formula; space group; case; functional; remark; result; experimental value
monoclinic yttrium carbodiimide (Y2(CN2)3); #12; -; r2SCAN; -; cell volume per atom 13 Å3/atom; -
rhombohedral sodium magnesium iridium hydride NaMgIrH6; #166; -; r2SCAN; -; net magnetization 0.0 μB/atom; -
orthorhombic gallium molybdenum oxide Ga2MoO5; #58; -; r2SCAN; -; net magnetization 0.0 μB/atom; -
cubic titanium manganese cobalt silicide TiMn4Co8Si3; #221; -; r2SCAN; -; cell volume per atom 11 Å3/atom; -
monoclinic indium tin oxide In2Sn2O5; #14; -; PET-MAD, harmonic, on a structure that the potential relaxed and DFT didn't; -; "lowest zone-center optical phonon frequency (MLIP, imaginary shown as negative) 13 cm⁻¹; highest Γ-point phonon frequency without LO-TO splitting (machine-learning potential) 643 cm⁻¹; minimum phonon frequency over cell-doubling q-points with a machine-learned interatomic potential (negative values denote imaginary frequencies) 7 cm⁻¹; frequency of the most unstable phonon mode with a machine-learned interatomic potential (negative, or 0 if all modes are stable) 0 cm⁻¹; MLIP maximum phonon frequency 658 cm⁻¹; average phonon frequency from a machine-learning interatomic potential 288 cm⁻¹"; -
antifluorite dirhodium phosphide; -; -; r2SCAN; -; net magnetization 0.0 μB/atom; -
monoclinic CuFeN4Si2(110) slab; #7; -; r2SCAN+rVV10; may be polar; surface formation energy 2.0 J/m2; -
Cu3VO4; I-42m; -; r2SCAN+U+rVV10; -; calculated energy band gap 1.1 eV; optical gap = 1.17 eV (roughly, at an unstated temperature, by diffuse reflectance, on a powder)
orthorhombic GeIr2O7; #62; -; r2SCAN+rVV10; -; formation energy per atom -1.0 eV per atom; -
orthorhombic barium lanthanum iron oxide BaLaFe3O7; #35; -; r2SCAN+U; -; bulk elastic modulus 91 GPa; -
triclinic tin vanadium oxide Sn2VO3; #2; -; r2SCAN+U+rVV10; -; formation energy per atom -1.7 eV per atom; -
monoclinic zinc molybdenum oxide ZnMo2O5; #8; -; r2SCAN; -; formation energy per atom -2.0 eV per atom; -
CrTc2O2F7; C2/c; (011) surface; r2SCAN+U; -; surface formation energy 1.0 J/m2; -
orthorhombic cobalt tungsten nitride Co3WN5; #20; -; r2SCAN; -; "maximum local magnetic moment 1.91 μ_B; spontaneous magnetization 0.00 T; magnitude of the spin polarisation of the Fermi-level density of states 0.00 %"; -
triclinic Bi2NP; #1; -; r2SCAN+rVV10; -; "density 7.54 g/cm^3; signed distance to the hull of all other phases (positive above) 82 meV/atom; E_coh per atom 3.46 eV per atom; DOS(E_F) 0.10 per eV per atom"; -
monoclinic iron nitride Fe5N; #15; -; r2SCAN; -; cell volume per atom 11 Å3/atom; -
Mn4Zn; I4/m; -; r2SCAN; -; net magnetization 0.0 μB/atom; -
monoclinic N7O3Sc9; #8; -; r2SCAN; -; net magnetization 0.0 μB/atom; -
monoclinic GeInN3Zn; #4; -; r2SCAN; -; cell volume per atom 13 Å3/atom; -
hexagonal C3NNb4; #194; -; the RPA on the bulk modulus (on r2SCAN's orbitals); -; random phase approximation (RPA) bulk modulus B 310 GPa; -
CaVO3; P21/m; -; r2SCAN; the magnetic order is undecided; net magnetization 0.2 μB/atom; -
rhombohedral nickel iron oxide Ni6FeO7; #148; -; r2SCAN+U; -; bulk elastic modulus 207 GPa; -
orthorhombic rubidium sodium ruthenium oxide RbNaRuO4; #52; -; r2SCAN; -; formation energy per atom -1.5 eV per atom; -
trigonal calcium zinc cobalt telluride CaZn2CoTe4; #156; -; r2SCAN; the magnetic order is undecided; net magnetization 0.2 μB/atom; -